Computed values

PET-OMat-S+D3(BJ) (machine-learned potential) predicts that AlB5N6 in P3m1, no. 156 has a mean atomic volume of 7 Å3/atom. PET-OMAD-S (machine-learned potential) gives B11 AgZr in P4/nmm, no. 129 (-0.5% isotropic strain within the (100) plane) an energy difference ΔE with respect to the unstrained lattice of 0.215 meV/atom and an average in-plane stress (tensile positive) of -0.424 GPa. PBE gives aluminum orthoniobate in Cmmm, no. 65 (uniaxially strained by +3% along [001]) a softest optical mode frequency at q = 0 (negative if unstable) of -138.7 1/cm. r²SCAN gives Sc2AlGa3N6 (scandium aluminum gallium nitride) in Cm, no. 8 (under 3 GPa) a calculated minimum direct energy gap of 2.253 eV. PBE predicts that W2GeSi3 in Amm2, no. 38 (uniaxially strained by -2% along [100]) has a mean atomic volume of 14 Å3/atom. PBE predicts that YNb in Cm has a mean atomic volume of 25 Å3/atom. SevenNet-0 (machine-learned potential) predicts that WNbC2 in R-3m has a mean atomic volume of 11 Å3/atom. HSE06@PBE gives monoclinic GaInO3 in C2/m, no. 12 (+4.5% isotropic strain within the (010) plane) a calculated minimum direct energy gap of 2.953 eV. When unstrained GaInO3 (β-Ga2O3 type, C2/m) is measured, the band gap is 3.3 eV (approximate). WC predicts that In2YAlN4 (indium yttrium aluminum nitride) in I-4, no. 82 has a calculated bandgap of 1.2 eV. HSE06 gives cubic ceric oxide (uniaxially strained by +1.5% along [111]) a calculated minimum direct energy gap of 3.571 eV. In the lab, unstrained CeO2 (cubic fluorite, Fm-3m) shows a smallest direct gap of 3.27 eV (powder, UV-vis absorption). MACE-MPA-0 (machine-learned potential) gives PtPdNi2Ge4 (platinum palladium nickel germanide) in Pm, no. 6 (+2.25% isotropic strain within the (001) plane) a mean atomic volume of 16 Å3/atom. MACE-MPA-0 (machine-learned potential) predicts that Ni2Pd2GeSi3 in Pm, no. 6 (-0.75% isotropic strain within the (001) plane) has a mean atomic volume of 14 Å3/atom. r²SCAN gives olivine NiMgSiO4 a magnetic moment of 0.0 μB per atom. PBEsol gives Ag6Cu6Sn3Sb (silver copper tin antimonide) in Pmm2, no. 25 a mean density of states in a window of roughly ±0.4 eV centred on E_F of 0.262 states/eV per atom. PBE0@PBE predicts that Ga2TeSe in R3m (remark: doubtful: the step to a band edge, which was taken from another method's bands, may not hold here) has a calculated bandgap of 1.1 eV. When GaTe0.5Se0.5 (alloy, monoclinic, C2/m) is measured, the band gap is 1.8 eV (nanostructure, photoluminescence). PBE+D3(BJ) predicts that HfTaSSe3 in P3m1 has a mean density of states in a window of roughly ±0.4 eV centred on E_F of 0.336 states/eV per atom. HSE06@PBE gives SnGeSiN4 in Pm, no. 6 (uniaxial ε_[100] = +1%, ε_⊥ = 0) a calculated bandgap of 3.0 eV. PBE gives Sn4Cs2Cl5Br5 in Cm, no. 8 a ΔH_f of -1.3 eV per atom. PBEsol predicts that TiPtPd2Si4 (titanium platinum palladium silicide) in Pm, no. 6 (uniaxially strained by -2% along [010]) has a mean density of states in a window of roughly ±0.2 eV centred on E_F of 0.571 states/eV per atom, an energy difference ΔE with respect to the unstrained lattice of 1.399 meV/atom and a uniaxial stress (tension positive) of -1.336 GPa. PBEsol gives L10 CoNi in P4/mmm (at 15 GPa) a softest optical mode frequency at q = 0 (negative if unstable) of 227.2 1/cm. LDA predicts that Ge2SiC in P3m1, no. 156 has a mean density of states in a window of roughly ±0.2 eV centred on E_F of 0.410 states/eV per atom and a ⟨v_F⟩ of 6.519 10⁵ m/s. RPBE gives HfMg2GeO6 in R3, no. 146 (remark: doubtful) a hole effective mass (harmonic mean over directions) of 5.059 m0. MACE-MPA-0 (machine-learned potential) predicts that t-tellurium (remark: doubtful: it relaxed to a cell whose proportions differ from the given one's by over 8%) has a Hill shear modulus of 10.02 GPa, a modulus of elasticity (Hill average) of 27.84 GPa, a single-crystal elastic constant C11 of 73.74 GPa, a single-crystal elastic constant C12 of 25.80 GPa, a single-crystal elastic constant C44 of 5.08 GPa and a Poisson's ratio ν_H in the Hill approximation of 0.389. Measurements on Te (P3221) find a shear modulus of 16 GPa (trigonal), a Young's modulus of 41.3 GPa (298 K, crystallographic direction not reported), a C11 of 32.7 GPa (trigonal, single crystal), a C12 of 8.45 GPa (single crystal), a C44 of 30.9 GPa (at room temperature, on a single crystal) and a Poisson's ratio of 0.33 (hexagonal). HSE06@PBE gives GeSi3 in R3m, no. 160 (+1.5% isotropic strain within the (0001) plane) a calculated bandgap of 1.0 eV. PBEsol+D3 predicts that Al2InN3 in P-3m1 (-1% biaxial strain in the (0001) plane) has a hole effective mass (harmonic mean over directions) of 0.673 m0. revPBE predicts that ilmenite sodium metaantimonate has a mean atomic volume of 15 Å3/atom. Experiment gives NaSbO3 (R-3) a volume of 12.92 Å³/atom (diffraction). RPBE predicts that a nanosheet of lead monoselenide has an electron affinity (EA) of 3.1 eV. PET-OMat-S (machine-learned potential) gives CdInGaSe4 in I-4 (-1.5% biaxial strain in the (110) plane) a mean atomic volume of 28 Å3/atom. PBEsol predicts that Y2In3N5 (yttrium indium nitride) in Immm, no. 71 has a mean atomic volume of 13 Å3/atom. PBE gives Na3AuBr4 (sodium gold bromide) in I4/mmm, no. 139 a calculated bandgap of 0.5 eV. BLYP predicts that Pd6Ge2Si in P-6, no. 174 (+1.5% isotropic strain within the (0001) plane) has a mean density of states in a window of roughly ±0.2 eV centred on E_F of 0.218 states/eV per atom. r²SCAN gives GaAl2InAs3Sb in P1, no. 1 (P1 site ordering, fraction of unlike pairs = 58%) a ΔH_f of -0.4 eV per atom.